First-principles data

[DFT-PBEsol] zincblende gallium arsenide in #216: ν_VRH = 0.253, empirically estimated Vickers hardness = 6.295 GPa, polycrystalline longitudinal sound velocity = 4.920 km/s, S-wave velocity of the polycrystalline material = 2.828 km/s, Debye temperature derived from elastic moduli = 328.6 K; vs measured: Poisson's ratio 0.24, Knoop hardness 7.5 GPa, longitudinal speed of sound 5.2 km/s (293 K), transverse speed of sound 3.35 km/s (single crystal, 300 K, piezoelectrically active shear mode), Debye temperature 345 K
[optB86b-vdW] AuCu3-type ScIn₃: ν_VRH = 0.325, polycrystalline longitudinal sound velocity = 3.618 km/s, S-wave velocity of the polycrystalline material = 1.843 km/s, Debye temperature derived from elastic moduli = 217.2 K
[DFT-PBE] fluorite-type PtSn₂ in #225: ν_VRH = 0.371, polycrystalline longitudinal sound velocity = 3.476 km/s, S-wave velocity of the polycrystalline material = 1.576 km/s, Debye temperature derived from elastic moduli = 183.8 K
[DFT (LDA)] cubic cadmium fluoride: ν_VRH = 0.373, polycrystalline longitudinal sound velocity = 5.177 km/s, S-wave velocity of the polycrystalline material = 2.329 km/s, Debye temperature derived from elastic moduli = 337.0 K; vs measured: Poisson's ratio 0.358 (fluorite, 295 K, Hill average of single-crystal constants, ultrasonic pulse), longitudinal speed of sound 4.829 km/s (fluorite, 295 K, Hill average of single-crystal constants, ultrasonic pulse), transverse speed of sound 2.26 km/s (fluorite, 295 K, Hill average of single-crystal constants, ultrasonic pulse), Debye temperature 317 K (CaF2 type, 298 K, diffraction, X-ray Debye-Waller factors)
[WC] rubidium aluminate in #227, on the lattice of CsAlO2: ν_VRH = 0.297, polycrystalline longitudinal sound velocity = 6.228 km/s, S-wave velocity of the polycrystalline material = 3.348 km/s, Debye temperature derived from elastic moduli = 435.0 K
[DFT-r2SCAN] PbSiO3 in Pm-3m, on the lattice of PbGeO3: ν_VRH = 0.235
[DFT-PBE] ordered Ge₀.₅Sn₀.₅O₂ in #216: ν_VRH = 0.403, polycrystalline longitudinal sound velocity = 6.365 km/s, S-wave velocity of the polycrystalline material = 2.563 km/s, Debye temperature derived from elastic moduli = 294.8 K
[DFT-PBE] gray tin (tin): ν_VRH = 0.266, empirically estimated Vickers hardness = 3.060 GPa, polycrystalline longitudinal sound velocity = 3.433 km/s, S-wave velocity of the polycrystalline material = 1.938 km/s, Debye temperature derived from elastic moduli = 193.4 K; vs measured: Debye temperature 210 K (gray); Sn (I41/amd): Poisson's ratio 0.33 (293 K, annealed), Vickers hardness 5 kgf/mm², transverse speed of sound 1.67 km/s (293 K, isotropic solid); Sn (phase not stated): longitudinal speed of sound 3.32 km/s (plate (bulk) velocity)
[DFT-PBEsol] 3C-aluminum nitride: ν_VRH = 0.254, empirically estimated Vickers hardness = 17.71 GPa, polycrystalline longitudinal sound velocity = 10.49 km/s, S-wave velocity of the polycrystalline material = 6.029 km/s, Debye temperature derived from elastic moduli = 909.0 K; vs measured: AlN (P63mc): longitudinal speed of sound 10.72 km/s (ceramic, hot pressed, 1% porosity), Debye temperature 950 K; AlN (hexagonal, P63mc): Poisson's ratio 0.25 (ceramic); AlN (wurtzite, P63mc): Knoop hardness 1200 kgf/mm² (300 K), transverse speed of sound 6.333 km/s
[DFT-r2SCAN] niobium nitride in #225: ν_VRH = 0.313, polycrystalline longitudinal sound velocity = 7.846 km/s, S-wave velocity of the polycrystalline material = 4.093 km/s, Debye temperature derived from elastic moduli = 618.1 K; vs measured: Poisson's ratio 0.26 (sound velocity), Debye temperature 363 K (calorimetric, heat capacity); NbN (hexagonal epsilon-NbN, P63/mmc): longitudinal speed of sound 8.77 km/s (ceramic, 300 K, ultrasonic interferometry), transverse speed of sound 4.91 km/s (ceramic, 300 K, ultrasonic interferometry)
[DFT-PBEsol] cubic strontium chloride: ν_VRH = 0.328, polycrystalline longitudinal sound velocity = 4.267 km/s, S-wave velocity of the polycrystalline material = 2.161 km/s, Debye temperature derived from elastic moduli = 238.8 K; vs measured: Poisson's ratio 0.327 (fluorite, 298 K, Hill average of single-crystal constants, Brillouin scattering elastic constants), longitudinal speed of sound 4.152 km/s (fluorite, 300 K, isotropic Hill average from single-crystal constants, pulse ultrasonic elastic constants), transverse speed of sound 2.116 km/s (fluorite), Debye temperature 236.7 K (fluorite, 298 K, from elastic constants, from Hill average velocities, Brillouin scattering elastic constants)
[DFT-PBEsol] LaBiAl₂O₆ in #225, on the lattice of LaYAl2O6: ν_VRH = 0.244, polycrystalline longitudinal sound velocity = 7.308 km/s, S-wave velocity of the polycrystalline material = 4.254 km/s, Debye temperature derived from elastic moduli = 644.7 K
[DFT (LDA)] Hf₃AlC in #221: ν_VRH = 0.286, polycrystalline longitudinal sound velocity = 4.987 km/s, S-wave velocity of the polycrystalline material = 2.731 km/s, Debye temperature derived from elastic moduli = 353.6 K
[PET-OMat-S (machine-learned potential)] KNbH₃ in #221: ν_VRH = 0.212, polycrystalline longitudinal sound velocity = 5.586 km/s, S-wave velocity of the polycrystalline material = 3.377 km/s, Debye temperature derived from elastic moduli = 468.5 K
[rev-vdW-DF2] LiCl in F-43m: ν_VRH = 0.349, polycrystalline longitudinal sound velocity = 4.552 km/s, S-wave velocity of the polycrystalline material = 2.195 km/s, Debye temperature derived from elastic moduli = 268.0 K; vs measured: LiCl (Fm-3m): Poisson's ratio 0.245 (298 K), longitudinal speed of sound 5.26 km/s (298 K), Debye temperature 422 K (calorimetric, low-temperature limit); LiCl (rock salt, Fm-3m): transverse speed of sound 3.052 km/s (295 K, Hill average of measured single-crystal constants, ultrasonic pulse)
[DFT-PBEsol] Ti₃Ag in #221: ν_VRH = 0.425, polycrystalline longitudinal sound velocity = 4.890 km/s, S-wave velocity of the polycrystalline material = 1.763 km/s, Debye temperature derived from elastic moduli = 234.8 K
[DFT-PBEsol] L12 Cu₃Pd in #221: ν_VRH = 0.351, polycrystalline longitudinal sound velocity = 5.014 km/s, S-wave velocity of the polycrystalline material = 2.404 km/s, Debye temperature derived from elastic moduli = 349.3 K; vs measured: Cu3Pd (Fm-3m): Debye temperature 323 K (calorimetric, disordered)
[DFT-r2SCAN] pyrite-type platinum diantimonide in #205: ν_VRH = 0.254, polycrystalline longitudinal sound velocity = 4.466 km/s, S-wave velocity of the polycrystalline material = 2.564 km/s, Debye temperature derived from elastic moduli = 298.6 K; vs measured: Debye temperature 330 K (pyrite, single crystal, 0 K, calorimetric, approximate)
[DFT-r2SCAN] cubic CsSnCl3 in Pm-3m: ν_VRH = 0.315, polycrystalline longitudinal sound velocity = 3.449 km/s, S-wave velocity of the polycrystalline material = 1.792 km/s, Debye temperature derived from elastic moduli = 183.2 K
[DFT-PBE] Cs₂RbGaF₆ in #225: ν_VRH = 0.319, polycrystalline longitudinal sound velocity = 3.407 km/s, S-wave velocity of the polycrystalline material = 1.756 km/s, Debye temperature derived from elastic moduli = 214.1 K
[PBE+D3(BJ)] KAgSiF₆ in #216: ν_VRH = 0.368, polycrystalline longitudinal sound velocity = 4.469 km/s, S-wave velocity of the polycrystalline material = 2.041 km/s, Debye temperature derived from elastic moduli = 271.8 K
[DFT-PBEsol] SrAl₂ in #227, on the lattice of BaAl2 (remark: doubtful): ν_VRH = 0.159, S-wave velocity of the polycrystalline material = 3.243 km/s
[DFT-PBE] zinc-blende InP in F-43m: ν_VRH = 0.276, empirically estimated Vickers hardness = 4.728 GPa, polycrystalline longitudinal sound velocity = 4.700 km/s, S-wave velocity of the polycrystalline material = 2.616 km/s, Debye temperature derived from elastic moduli = 291.1 K; vs measured: Poisson's ratio 0.36, Knoop hardness 430 kgf/mm², or 4.22 GPa (cubic), longitudinal speed of sound 5.13 km/s, transverse speed of sound 3.103 km/s (zincblende, 300 K, one of two shear modes), Debye temperature 321 K
[DFT-PBEsol] In₂GaP₃ in #119, on the lattice of In2GaAs3: ν_VRH = 0.173, polycrystalline longitudinal sound velocity = 4.561 km/s, S-wave velocity of the polycrystalline material = 2.868 km/s, Debye temperature derived from elastic moduli = 315.9 K
[AM05] Ir₃In in #221: ν_VRH = 0.344, polycrystalline longitudinal sound velocity = 4.679 km/s, S-wave velocity of the polycrystalline material = 2.283 km/s, Debye temperature derived from elastic moduli = 308.4 K
[DFT-PBEsol] RuCoAl₂ in #225: ν_VRH = 0.258, polycrystalline longitudinal sound velocity = 7.090 km/s, S-wave velocity of the polycrystalline material = 4.047 km/s, Debye temperature derived from elastic moduli = 580.5 K
[DFT-PBEsol] rock-salt BaTe in Fm-3m: ν_VRH = 0.266, polycrystalline longitudinal sound velocity = 3.259 km/s, S-wave velocity of the polycrystalline material = 1.841 km/s, Debye temperature derived from elastic moduli = 175.7 K
[DFT-PBEsol] vacancy-ordered double perovskite cesium hafnium chloride: ν_VRH = 0.277, polycrystalline longitudinal sound velocity = 2.433 km/s, S-wave velocity of the polycrystalline material = 1.352 km/s, Debye temperature derived from elastic moduli = 144.2 K
[r2SCAN+D3(BJ)] B1 cesium chloride: ν_VRH = 0.323, polycrystalline longitudinal sound velocity = 2.684 km/s, S-wave velocity of the polycrystalline material = 1.373 km/s, Debye temperature derived from elastic moduli = 131.9 K; vs measured: CsCl (CsCl type, Pm-3m): Poisson's ratio 0.266 (298 K, Hill average from single-crystal constants, ultrasonic pulse), longitudinal speed of sound 2.809 km/s (298 K, Hill average from single-crystal constants, ultrasonic pulse), transverse speed of sound 1.586 km/s (298 K, Hill average from single-crystal constants, ultrasonic pulse); CsCl (Pm-3m): Debye temperature 175 K
[DFT-PBE] C in Fd-3m: ν_VRH = 0.069, empirically estimated Vickers hardness = 78.62 GPa, polycrystalline longitudinal sound velocity = 17.96 km/s, S-wave velocity of the polycrystalline material = 12.22 km/s, Debye temperature derived from elastic moduli = 2218 K; vs measured: Poisson's ratio 0.07 (diamond, indenter), Vickers hardness 10000 kgf/mm² (diamond), longitudinal speed of sound 18.21 km/s (diamond, derived from measured elastic constants), transverse speed of sound 12.8 km/s (diamond), Debye temperature 2230 K (diamond)
[r2SCAN+rVV10] Sr2HfPbO6 in Fm-3m: ν_VRH = 0.276, polycrystalline longitudinal sound velocity = 5.939 km/s, S-wave velocity of the polycrystalline material = 3.303 km/s, Debye temperature derived from elastic moduli = 450.6 K
[DFT-PBEsol] Sc3SnC in Pm-3m, on the lattice of Sc3AlC: ν_VRH = 0.187, polycrystalline longitudinal sound velocity = 6.865 km/s, S-wave velocity of the polycrystalline material = 4.259 km/s, Debye temperature derived from elastic moduli = 534.7 K